Simulation summary

Formula	Space group	System	Method	Remark	Result	experiment
CuPt-ordered Ga₀.₅Al₀.₅As	-	(101̄1) facet	r2SCAN	may be polar	surface formation energy 1.00 J m-2	-
Ti₂AlN	P6₃/mmc, #194	-	r2SCAN	-	width of the spectral range with hyperbolic behavior 0.00 eV; C*ab 6; L* 74; redness (a*) -3; CIE 1976 colour parameter b* -5; lowest principal plasma energy 3.42 eV	-
BaCrF7	P21/c	-	r2SCAN	-	ρ 3.79 g/cm^3; energy above the lowest-energy combination of other phases -10 meV atom⁻¹; cohesive energy 4.35 eV atom⁻¹	-
Tl₄GeS₄	Cc, #9	-	r2SCAN+rVV10	-	volume per atom 27.4 Å³/atom	volume = 27.51 Å³/atom (diffraction)
TlYS₂	R3̄m, #166	-	r2SCAN+rVV10	-	LTC in the direction of easiest heat flow at room temperature from the phonon Boltzmann equation at the r2SCAN level 2.90 W m⁻¹ K⁻¹	-
La₃CuCl₃	I4₁32, #214	-	r2SCAN+rVV10	-	calculated bandgap 0.00 eV	-
ScSbS3	Pnma	-	r2SCAN	-	modulus of rigidity 21 GPa; E-modulus 51 GPa	-
AuPb₃	I4̄2m, #121	-	PBEsol with the coupling to phonons, with spin-orbit coupling	-	γ (with SOC) 8.71 mJ/(mol K²)	-
TiV₂O₄	Fd3̄m, #227	-	r2SCAN+U	-	min. optical phonon freq. 182 cm^-1	-
Cu4ZrTe4	P-43m	-	r2SCAN	-	modulus of rigidity 27 GPa; E-modulus 69 GPa	-
Ba₂CdBi₂	Cmc2₁, #36	-	r2SCAN+rVV10	-	magnetization M 0.00 μB per atom	-
Zr₃S	P4₂/n, #86	-	r2SCAN	-	volume per atom 19.3 Å³/atom	-
orthorhombic SrGe₂	-	-	r2SCAN	-	formation energy per atom -0.56 eV atom⁻¹	-
Nd₂SnTe	I4₁/amd, #141	-	Boltzmann equation in the hybrid HSE06	-	relative coherence contribution to the lattice thermal conductivity at room temperature (BTE, HSE06) 2.18 %; HSE06 mean relative line width of the phonon modes at room temperature from the Peierls-Boltzmann equation 0.43 %	-
NaNi4H8	C2/m	(001) surface, no spin	r2SCAN	-	surface formation energy 0.35 J m-2	-
MnPt₅P	P4/mmm, #123	-	r2SCAN	-	formation energy per atom -0.54 eV atom⁻¹	-
Mn₂SnO₄	P4₃22, #95	-	r2SCAN+U	-	compression modulus 146 GPa	-
La₆N₅	P3̄m1, #164	spin-orbit: if heavy	r2SCAN	-	r2SCAN resistivity of a square wire of width 8 nm at room temperature, including any spin-orbit correction 100.3 uOhm cm	-
Y₂Pt₂O₇	Fd3̄m, #227	(331) facet	r2SCAN	may be polar	surface formation energy 1.94 J m-2	-
ZrTaC₂	R3̄m, #166	-	Eliashberg theory (on r2SCAN's linear response, with PBEsol's spin-orbit correction)	-	r2SCAN electronic specific heat coefficient γ, including any spin-orbit correction 4.09 mJ/(mol K²); anisotropic Eliashberg Tc with the r2SCAN functional (incl. SOC correction, if any) 4.6 K; total EPC strength 0.59; r2SCAN-based isotropic Migdal–Eliashberg critical temperature corrected for spin-orbit interaction where applicable 4.4 K; r2SCAN Fermi-surface spread of the superconducting gap Δk, including any spin-orbit correction 30 %; clean-limit London penetration depth (r2SCAN, with any spin-orbit correction) 40 nm	-
Mg3Hg2Se5	Imm2	temperature: 300	r2SCAN	-	κL along c at room temperature (r2SCAN-BTE) 1.04 W m⁻¹ K⁻¹	-
LiSbTeO₆	R3, #146	temperature: 600, bands: hse06, carriers: electrons, doping: 19	AMSET without the carriers' screening of phonons (r2SCAN's bands fitted to HSE06's, with spin-orbit coupling)	-	AMSET electron drift mobility at T = 600 K 15 cm² V⁻¹ s⁻¹; AMSET-calculated n-type mobility at 600 K along the axis with the second-highest mobility 13 cm² V⁻¹ s⁻¹; POP share of the total electron scattering rate at 600 K (pure crystal) 97 %; intrinsic electron–polar-phonon scattering rate at 600 K 214.7 per ps; μe (n = 10¹⁹ cm⁻³, 600 K, AMSET) 12 cm² V⁻¹ s⁻¹; electrical conductivity σ calculated with AMSET for 10¹⁹ cm⁻³ electron doping at 600 K 20 S/cm	-
Ce3VO6	R-3	-	r2SCAN+U	-	modulus of rigidity 42 GPa; E-modulus 112 GPa	-
In₃Te₂	R3̄m, #166	(011̄2) facet	r2SCAN	-	vacuum work function 4.26 eV	-
SrCuP	P63/mmc	-	r2SCAN	-	current spin polarisation (positive for majority spin) 0.00 %; min. plasma freq. over all directions 0.36 eV; largest principal plasma frequency 0.80 eV; ρ × λ 319.9 10⁻¹⁶ Ω m²; ρλ along the best axis 246.2 10⁻¹⁶ Ω m²; resistivity × electron MFP, worst axis 798.2 10⁻¹⁶ Ω m²	-
BaTm₂NiO₅	Immm, #71	(110) facet	r2SCAN+U	may be polar	surface formation energy 1.97 J m-2	-
FePS	P2₁/c, #14	(100) facet, ISPIN = 1	r2SCAN	-	vacuum work function 5.06 eV	-
Ca2C	P4/mmm	-	r2SCAN	-	formation energy per atom -0.07 eV atom⁻¹	-
Tl₂Cu₂ZrTe₄	C2/m, #12	(001) facet	r2SCAN+rVV10	-	vacuum work function 3.48 eV	-
Mn(IO3)2	P21	temperature: 300, mass of: Mn, mass: 13.9	Boltzmann equation in r2SCAN+U, with Mn's mass set to 13.9	without scattering by spins	lattice thermal conductivity along the b axis at room temperature (BTE, r2SCAN+U) with the atomic mass of one element modified 1.31 W m⁻¹ K⁻¹; lattice thermal conductivity along the c axis at room temperature (BTE, r2SCAN+U, one element's mass altered) 2.38 W m⁻¹ K⁻¹	-
Ca2Cu6As5	C2/m	-	r2SCAN	-	formation energy per atom -0.45 eV atom⁻¹	-
Ag₃Al	P6₃/mmc, #194	(112̄0) facet	r2SCAN	-	vacuum work function 4.43 eV	-